Crystal & Symmetry & System & Method & Remark & Result & measured \\
\hline
Sn3HfS8 & R-3m & - & DFT-r2SCAN & - & cell parameter a 7.386 angstrom; cell parameter along the c axis 18.04 angstrom & - \\
TiZrHf4N6 & Cm & Nb at the Hf position (site 1 of 4), x_Nb = 25% & DFT-r2SCAN & - & cell parameter a 16.31 angstrom; unit-cell edge length b 3.168 angstrom; cell parameter along the c axis 5.516 angstrom; average distance from the dopant site to its 6 nearest neighbors 2.258 angstrom; per-atom volume change ΔV/V0 -1.165 % & - \\
ordered Mg0.5Hg0.5Se0.75Te0.25 & P3m1 & Bi at the Te position, 1 in every 4 substituted & DFT-PBE & - & cell parameter a 4.414 angstrom; cell parameter along the c axis 14.55 angstrom; average distance from the dopant site to its 4 nearest neighbors 2.864 angstrom; per-atom volume change ΔV/V0 0.554 % & - \\
Zr5CN4 & C2/m & - & DFT-PBEsol & - & cell parameter a 10.73 angstrom; unit-cell edge length b 3.236 angstrom; cell parameter along the c axis 7.929 angstrom; mass per unit volume 7.265 g/cm³; mean nearest-neighbour distance 2.270 angstrom; angle between the a and c axes of the conventional cell 119.5 degrees & - \\
NiSr2TeO6 & I4/m & - & DFT-r2SCAN & not the ground state & cell parameter a 5.549 angstrom; cell parameter along the c axis 8.033 angstrom & - \\
In2Zn2MgO6 & R3m & N at the O position (next to 1 In and 3 Zn), x_N = 5.56% & DFT-PBEsol & - & cell parameter a 3.419 angstrom; cell parameter along the c axis 41.49 angstrom; average distance from the dopant site to its 4 nearest neighbors 2.032 angstrom; per-atom volume change ΔV/V0 -0.414 % & - \\
GaAlPSb & R3m & - & DFT-PBEsol & - & cell parameter a 4.102 angstrom; cell parameter along the c axis 20.21 angstrom & - \\
Cd7ZnSe8 & P3m1 & Al substituting for Cd (site 5 of 7), 1 in 21 & DFT-PBEsol & - & cell parameter a 4.267 angstrom; cell parameter along the c axis 27.86 angstrom; average distance from the dopant site to its 4 nearest neighbors 2.430 angstrom; per-atom volume change ΔV/V0 -0.160 % & - \\
Hf2CSi & Pmn2_1 & Sb at the Si position, 1 in every 8 substituted & DFT-PBEsol & - & cell parameter a 3.201 angstrom; unit-cell edge length b 7.135 angstrom; cell parameter along the c axis 5.557 angstrom; average distance from the dopant site to its 9 nearest neighbors 2.923 angstrom; per-atom volume change ΔV/V0 2.728 % & - \\
YBiTe3 & R3m & I substituting for Te (next to 3 Bi and 3 Y), under +0.8% of biaxial strain in the (0001) plane, 16.7% I & PBE+D3(BJ) & - & cell parameter a 4.358 angstrom; cell parameter along the c axis 31.99 angstrom; average distance from the dopant site to its 6 nearest neighbors 3.661 angstrom; per-atom volume change ΔV/V0 4.772 % & - \\
MoTi3Si4 & Pm & Sn at the Si position (site 4 of 4), x_Sn = 12.5% & DFT-PBEsol & - & cell parameter a 4.979 angstrom; unit-cell edge length b 3.748 angstrom; cell parameter along the c axis 6.408 angstrom; average distance from the dopant site to its 9 nearest neighbors 2.725 angstrom; per-atom volume change ΔV/V0 4.608 % & - \\
ordered Ge0.25Si0.75 & P3m1 & - & DFT-PBE & - & cell parameter a 3.921 angstrom; cell parameter along the c axis 19.18 angstrom & - \\
α-quartz SiO2 & P3121 & Ga substituting for Si, 1 in 9 & DFT-PBE & - & cell parameter a 5.085 angstrom; cell parameter along the c axis 5.553 angstrom; average distance from the dopant site to its 4 nearest neighbors 1.828 angstrom; per-atom volume change ΔV/V0 3.966 % & - \\
beta-lithium sulphate & - & - & DFT-PBE & - & cell parameter a 8.534 angstrom; unit-cell edge length b 5.009 angstrom; cell parameter along the c axis 8.348 angstrom; mass per unit volume 2.148 g/cm³; mean nearest-neighbour distance 1.619 angstrom; angle between the a and c axes of the conventional cell 107.7 degrees & a = 8.474 Å (diffraction, on the paper's own axes), density 2.22 g/cm³ (298 K) \\
ordered GaAs0.8Sb0.2 & Cm & - & DFT (LDA) & - & cell parameter a 6.996 angstrom; unit-cell edge length b 12.15 angstrom; cell parameter along the c axis 16.70 angstrom & - \\
NiRu2 & P-3m1 & Ag at the Ni position, x_Ag = 25% & DFT-PBEsol & - & cell parameter a 2.651 angstrom; cell parameter along the c axis 6.429 angstrom; average distance from the dopant site to its 12 nearest neighbors 2.676 angstrom; per-atom volume change ΔV/V0 3.651 % & - \\